| crystal | space group | theory | K0 [GPa] | experiment |
|---|---|---|---|---|
| Ca1 Os1 Si2 | P21/m, no. 11 | DFT-r2SCAN | 123 | - |
| CaCu2O4 | I41/a | r2SCAN+U+rVV10 | 136 | - |
| pyrite-type SiN2 | - | DFT-r2SCAN | 351 | bulk modulus 354 GPa |
| Hf4 N8 Sc3 | C2/m, no. 12 | DFT-r2SCAN | 221 | - |
| NH4MnF3 | Pnma | r2SCAN+U | 72 | - |
| Ag6 F12 Tc1 | R-3, no. 148 | DFT-r2SCAN | 59 | - |
| Ge2 Ni3 Sr1 | P63/mmc, no. 194 | DFT-r2SCAN | 101 | - |
| As2 Mo2 O12 Sr1 | P21/c, no. 14 | r2SCAN+rVV10 | 62 | - |
| SmAgIn2 | I4/mmm | DFT-r2SCAN | 67 | - |
| breithauptite (NiSb) | - | revTPSS | 127 | - |
| Ru1 Ta4 | R-3m, no. 166 | DFT-r2SCAN | 231 | - |
| C1 Cu1 V2 | P63/mmc, no. 194 | DFT-r2SCAN | 188 | - |
| Y4N3 | R-3m | r2SCAN+rVV10 | 117 | - |
| Hf2Te | P63/mmc | DFT-r2SCAN | 106 | - |
| Al1 Ca1 Gd1 O4 | I4mm, no. 107 | DFT-r2SCAN | 179 | - |
| CdGa2O4 spinel | - | DFT-r2SCAN | 182 | - |
| Be1 O4 Y2 | Pnma, no. 62 | DFT-r2SCAN | 118 | - |
| Mo1 V6 | R-3, no. 148 | DFT-r2SCAN | 205 | - |
| Mg1 Sb2 Te4 | R-3m, no. 166 | r2SCAN+rVV10 | 32 | - |
| ordered Mg1.5Zn0.5Ag3 | P21/m, no. 11 | DFT-r2SCAN | 81 | - |
| Cu1 La2 Rh1 | P21/m, no. 11 | DFT-r2SCAN | 62 | - |
| La2 Ni3 Si4 Zn1 | P-4m2, no. 115 | DFT-r2SCAN | 120 | - |
| Ca1 Nb2 Ru3 | P4/mmm, no. 123 | DFT-r2SCAN | 142 | - |
| Mn2 O5 V1 | Pnma, no. 62 | r2SCAN+U | 114 | - |